In₃Y [#139]
functional: HSEsol
calculated band gap: 0.00 eV
expt.: In3Y (Pm-3m): band gap = 0 eV (a metal, no gap)

Al₃CuNi₂ [#65], external pressure of 5 GPa
functional: PBEsol
calculated band gap: 0.00 eV